How well do first-principles methods describe C22H4F10N4O2 (P-1)?

Volume. Calculations give 10.47 Å³/atom with r2SCAN+rVV10. Measurements give 11.19 Å³/atom (205 K, diffraction).